At the r2SCAN+rVV10 level, CaMgAs₂O₇ [#5] shows a volume of 12.7 Å³ per atom.

According to DFT-r2SCAN, NaDyTi₂O₆ [#146] has a volume of 11.2 Å³ per atom.

When CrOBr (Pmmn) is measured, the volume is 17.40 Å³/atom (diffraction). At the r2SCAN+U+rVV10 level, chromium oxybromide (CrOBr) [#59] shows a volume of 17.4 Å³ per atom.

Experiment gives ScB12 (Fm-3m) a volume of 7.80 Å³/atom (diffraction). At the DFT-r2SCAN level, scandium dodecaboride (ScB₁₂) [#225] shows a volume of 7.8 Å³ per atom.

In the lab, Y2In (P63/mmc) shows a volume of 28.26 Å³/atom (diffraction). At the DFT-r2SCAN level, Y₂In [#194] shows a volume of 28.4 Å³ per atom.

At the DFT-r2SCAN level, LiCdBS₃ [#174] shows a volume of 19.9 Å³ per atom.

According to DFT-r2SCAN, AgSb₂S₃Br [#11] has a volume of 26.5 Å³ per atom.

At the DFT-r2SCAN level, Mg₃Co₂O₆ [#12] shows a volume of 9.1 Å³ per atom.

According to DFT-r2SCAN, K₂TlAsS₃ [#8] has a volume of 28.3 Å³ per atom.

According to DFT-r2SCAN, LaOsIr₂Al₂ [#65] has a volume of 17.6 Å³ per atom.

According to r2SCAN+D4, (PCl₄)(SeCl₅) [#129] has a volume of 26.6 Å³ per atom.

According to vdW-DF-cx, Sn₂TaS₂ [#166] has a volume of 21.7 Å³ per atom.